Calculations on sodalite-type MgO ((001)-plane biaxial strain: -1%) with PBE yield a density of 2.287 g/cc, a nearest-neighbor distance averaged over all atoms of 1.977 Å, a d_min(O–first shell) of 1.975 Å, a longest O bond length in the first coordination shell of 1.983 Å and a (001) out-of-plane strain of 0.551 %. Measurements on unstrained MgO (periclase, Fm-3m) find a density of 3.6 g/cm³ (298 K).
With HSE06@PBE, we obtain for CaCl2-type PtO2 ((001)-plane biaxial strain: +1.2%) a theoretical electronic band gap of 1.6 eV. Measurements on PtO2 (P-3m1) find a band gap of 1.3 eV (film, optical).
Calculations on O1-NiO2 ((0001)-plane biaxial strain: -1%) with PBE+D3(BJ) (remark: doubtful) yield an ε(0) of 15.
Calculations on CoFe [Cmmm] (at 6 GPa) with PBE yield a N(E) within ~0.2 eV of EF of 0.880 states/eV per atom, a Fermi velocity averaged over the Fermi surface of 3.667 10⁵ m/s, a spin polarization near the Fermi level of -60.75 % and a highest spin magnetic moment among all atomic sites of 2.515 Bohr magnetons. Experiment gives Fe0.5Co0.5 (B2, Pm-3m) at ambient pressure an ordered moment of 3 μB (for Fe, ordered alloy, approximate value, polarised neutron diffraction).
With r2SCAN+rVV10, we obtain for Ti2SiPb [P-6m2] a N(E) within ~0.2 eV of EF of 0.535 states/eV per atom.
With LAK, we obtain for ZrGeO4 [P-4m2] (remark: doubtful: it includes the strain energy of another functional's geometry) a formation energy of -2.6 eV/atom.
Calculations on HfZr2TaSi4 [Pmmm] with PBEsol yield a cell volume per atom of 17 Å^3/atom.
Calculations on In8P3As5 [R3m] with GFN1-xTB (tight binding) (remark: without LO-TO splitting) yield a highest optical phonon frequency at Γ of 348 cm^-1.
Calculations on Ga2AlN3 [I-4m2] with PBEsol yield a lattice parameter a of 3.155 Å, a lattice constant c of 13.34 Å, a density of 5.215 g/cc and a nearest-neighbor distance averaged over all atoms of 1.921 Å.
With PBE+D3(BJ), we obtain for ReSSe [R3m] a density of 9.243 g/cc, a nearest-neighbor distance averaged over all atoms of 2.435 Å, a lattice parameter a of 3.130 Å, a lattice constant c of 18.88 Å and an average Re-site bond length (6 nearest neighbors) of 2.471 Å.
With PBE, we obtain for BaPd2P2 [P4/mmm] (external pressure of 1 GPa) a N(E) within ~0.2 eV of EF of 0.281 states/eV per atom.
Calculations on YHg [Fm-3m] with r²SCAN yield a N(E) within ~0.2 eV of EF of 1.133 states/eV per atom, a Fermi velocity averaged over the Fermi surface of 4.239 10⁵ m/s and an energy relative to the CsCl-type phase of 237.3 meV per atom.
Calculations on NbV4C3 [P6_3/mmc] (external pressure of 5 GPa) with r²SCAN yield a N(E) within ~0.4 eV of EF of 0.591 states/eV per atom.
Calculations on TiSi2O6 [C222] (P2 order with 67% unlike pairs) with SevenNet-l3i5 (machine-learned potential) yield a configurational energy relative to the ordered C222 structure containing 67% unlike pairs of -0.001 meV per atom.
With CHGNet 0.3.0 (machine-learned potential), we obtain for W2MoSi6 [C222] (uniaxial [001] strain of +1%) a cell volume per atom of 14 Å^3/atom.
Calculations on Ti2VSnSe8 [P-3m1] with PBE yield a net magnetization of 0.1 μB per atom.